First-principles data

[PET-MAD-S 1.6 (machine-learned potential)] B4N3P [P3m1]: compression modulus = 280 GPa
[DFT-PBEsol] Pb1 Sn1 Ta6 [Pm-3]: calculated density = 15.86 g/cm³, average nearest-neighbor distance = 2.703 Å, a = 5.287 Å, average distance d_avg from Sn to the 12 nearest atoms = 2.950 Å, average distance d_avg from Pb to the 12 nearest atoms = 2.961 Å
[SevenNet-l3i5 (machine-learned potential)] ordered Si0.5Ge0.5 [Pmma], neutral germanium-on-silicon antisite (Ge_Si), in-plane biaxial strain of +3%, (010) orientation (pseudocubic {110}), 32-atom simulation cell, Si-rich growth conditions: ΔEf = 0.0 eV
[DFT-PBEsol] N3 Nb1 Ta2(10-10) slab [P-62m], 4.5-Å-thick slab: density of states within about 0.2 eV of the Fermi energy = 0.977 states/eV per atom
[DFT-PBE] Au1 Ge2 Zn1(010) slab [Pmn21], 13.0-Å-thick slab: work function φ = 4.3 eV
[EAM (force field)] Ag3 Mg1 [I4/mmm]: volume per atom = 18 Å^3/atom [measured: Ag3 Mg1 (Pm-3m): volume 17.34 Å³/atom (diffraction)]
[DFT-PBEsol] Mo3 Na1 Se3(0001) slab [P63/m], 4.5-Å-thick slab: surface formation energy = 1.1 J m-2
[PBE+D3(BJ)] Mo1 Se1 Te1 [P-3m1], two-dimensional crystal, 2-layer slab: calculated Eg (direct) = 1.368 eV
[PBE+D3(BJ)] rhombohedral lanthanum gallate [R-3c]: calculated bandgap energy = 3.7 eV [measured: LaGaO3 (orthorhombic perovskite, Pnma): band gap 4.4 eV]
[DFT-r2SCAN] C1 N1 V2(110) slab [P4/mmm], 4.1-Å-thick slab (remark: doubtful: it includes the strain energy of another functional's geometry): surface formation energy = 1.4 J m-2
[DFT-r2SCAN] ordered Ta0.5Nb0.5Ru(110) slab [P4/mmm], 10.7-Å-thick slab: surface formation energy = 2.5 J m-2
[DFT (LDA)] In2 N5 Sc2 Y1(010) slab [Imm2], 9.2-Å-thick slab: ionization potential = 4.2 eV